We ran PBEsol+D3(BJ) on gallium arsenide and found that its reciprocal of the direction-averaged inverse hole effective mass is 0.054 mₑ. In experiments on it, the hole mass is 0.5 m_e (averaged).

We ran LDA on a free-standing 2D crystal of Pt2STe (uniaxial Δa/a0 = +0.5%, with a the shortest lattice vector) (remark: doubtful) and found that its WF is 4.8 eV.

We ran EAM (force field) on FePtNi (I4mm) and found that its single-crystal elastic constant C44 is 118.0 GPa and its VRH Poisson's ratio is 0.366.

We ran MACE-MPA-0 (machine-learned potential) on A15 IrMo3 ((001) in-plane biaxial strain of +2.4%) and found that its strain energy is 19.98 meV per atom and its average of the two in-plane principal stresses (tension taken as positive) is 8.188 GPa.

When bismuth monotelluride (P63/mmc, No. 194) (starting from the wurtzite structure) is calculated with PBE+D3(BJ), the calculated bandgap is 0.0 eV.

When HP3-silicon disulfide (+1.5% biaxial strain parallel to (001), zero out-of-plane strain) is calculated with LDA, the strain energy is 1.392 meV per atom and the average of the two in-plane principal stresses (tension taken as positive) is 0.810 GPa.

When AlB2N2P (Cm, No. 8) ((001) in-plane biaxial strain of +1%) is calculated with PBE+D3(BJ), the volume per atom is 11 Å³ per atom.

When AlCr2F9 (Cmcm, No. 63) is calculated with PBE+U, the net spin moment is 0.0 μB per atom.

We ran Stillinger-Weber (force field) on gallium nitride ((0001) in-plane biaxial strain of -2%) (remark: without LO-TO splitting) and found that its highest phonon wavenumber at q = 0 (without LO–TO splitting) is 888 cm-1. In the lab, unstrained GaN (P63mc) shows a highest zone-centre phonon of 692 cm⁻¹ (300 K, inelastic x-ray scattering).

We ran SCAN on NaAu2 (Fd-3m) (at 7.5 GPa) and found that its calculated bandgap is 0.0 eV.

When GeSn2N4 (Pm, No. 6) is calculated with PET-OMat-S (machine-learned potential), the heat of formation is 0.2 eV atom⁻¹.

We ran LDA on ZrNbTi2O8 (C222) (+0.8% biaxial strain in the (010) plane) (remark: doubtful) and found that its maximum local spin moment is 0.000 Bohr magnetons.

We ran PBEsol on AgZr2 (I4/mmm, No. 139) (4.5 GPa) and found that its volume per atom is 20 Å³ per atom. Measurements on AgZr2 (I4/mmm) at ambient pressure find a volume of 21.08 Å³/atom (diffraction).

We ran EAM (force field) on WTaCuAl5 (P4/mmm) and found that its lowest q = 0 optical phonon frequency ν_opt (minus sign if imaginary) is 69.14 cm-1.

We ran PET-MAD-S 1.6 (machine-learned potential) on Na2Cl3 (R-3c) and found that its volume per atom is 25 Å³ per atom.

We ran r2SCAN on Nb2Pd3Se8 (Pbam, No. 55) ((001) in-plane biaxial strain of +2%) and found that its a is 11.23 Å, its b lattice parameter is 15.69 Å, its c lattice constant is 3.581 Å, its density ρ is 5.981 g/cc, its average nearest-neighbor distance is 2.482 Å and its shortest Se–X distance (X in the first shell) is 2.452 Å.